Simulation summary

cubic Li2S, +1% (001) biaxial strain by PBEsol → mean atomic volume 15.3 A^3/atom; vs lab value: unstrained Li2S (Fm-3m): volume = 15.62 Å³/atom (diffraction)
Zn4Cd2PbSnTe8 (Pm), biaxially strained by +2.4% in the (010) plane, cell otherwise fixed by PBE → strain energy per atom 6.572 meV per atom, mean biaxial stress (tension positive) 1.336 GPa
cubic BaZrO3 (Pm-3m), started as Amm2 by r2SCAN (remark: doubtful: it includes the strain energy of another functional's geometry) → relative energy vs. the Pm-3m polymorph -0.22 meV per atom
Mo3CrO12 (Pm), +1% uniaxial strain parallel to [010] by vdW-DF2 → calculated direct band gap 1.317 eV